DFT results

[HSE06@PBE] AlGaIn6N8 in No. 156, +2.4% biaxial strain in the (0001) plane: computed lowest direct bandgap = 1.115 eV
[PBEsol] K2Fe2AlGaH12 in C2: computed lowest direct bandgap = 1.472 eV
[PBE0-1/3] AlScSe2Te2Zn in No. 5: computed lowest direct bandgap = 3.221 eV
[LDA] Cd3HgS7Zn3 in No. 160: computed lowest direct bandgap = 0.765 eV
[HSE06] cubic TeZn: computed lowest direct bandgap = 2.155 eV, hole effective mass (harmonic mean over directions) = 0.232 m0 [measured: band gap 2.26 eV (cubic, 300 K), hole mass 0.6 m_e (zincblende)]
[DSH] Ba2S4Si in No. 40, on the lattice of Sr2SiS4: computed lowest direct bandgap = 4.765 eV
[HSE06] BrCsF2 in No. 166, on the lattice of RbBrF2: computed lowest direct bandgap = 4.829 eV
[HSE06+D3] CuGaP2Se6 in P-31c: computed lowest direct bandgap = 1.367 eV
[HSE12s] Ag2AuGaF6 in C2/m: computed lowest direct bandgap = 2.958 eV, hole effective mass (harmonic mean over directions) = 2.390 m0
[r2SCAN] N2NbO4Sr2Ta in No. 103: computed lowest direct bandgap = 1.818 eV
[rVV10] C10H8N2 in P21/c, at 1.5 GPa: computed lowest direct bandgap = 2.873 eV
[GW (G₀W₀@r2SCAN)] HgI in No. 139, at 2 GPa: computed lowest direct bandgap = 2.780 eV
[LDA] Mg2PbSn2Te5 in No. 107, +3% uniaxial strain along [110]: computed lowest direct bandgap = 0.566 eV
[LDA] Ba2BiInS5 in No. 36: computed lowest direct bandgap = 1.692 eV
[HSEsol] Al2MgO4 in No. 160, -2.4% uniaxial strain along [11-20]: computed lowest direct bandgap = 6.709 eV, E_strained − E_unstrained = 5.130 meV/atom, axial stress under uniaxial loading (tensile positive) = -7.494 GPa
[r2SCAN] Ag2HfO6S in No. 146: computed lowest direct bandgap = 1.208 eV
[B1WC] InGeP in P3m1: computed lowest direct bandgap = 0.792 eV
[r2SCAN] Mg2S2SnTe in No. 139 (remark: doubtful: the gap is so narrow that the bands may be crossed or inverted): computed lowest direct bandgap = 0.107 eV
[r2SCAN] F8SrY2 in No. 123: computed lowest direct bandgap = 7.512 eV
[GFN1-xTB (tight binding)] MoS4Ti in No. 187, +2% biaxial strain in the (0001) plane (remark: doubtful: it relaxed to a cell whose proportions differ from the given one's by over 8%): computed lowest direct bandgap = 0.425 eV
[HSE06] LaCdPO in R-3m: computed lowest direct bandgap = 2.219 eV, hole effective mass (harmonic mean over directions) = 0.430 m0
[LDA] Ba3V2O8 in R-3m, -1% uniaxial strain along [1-100]: computed lowest direct bandgap = 3.831 eV [measured: unstrained Ba3V2O8 (R-3m): optical gap 3.57 eV (powder, diffuse reflectance edge)]
[M08-SO] As4BGaK6 in No. 5: computed lowest direct bandgap = 3.048 eV
[DD-PBE0] AlInNa2Te4 in No. 82: computed lowest direct bandgap = 2.639 eV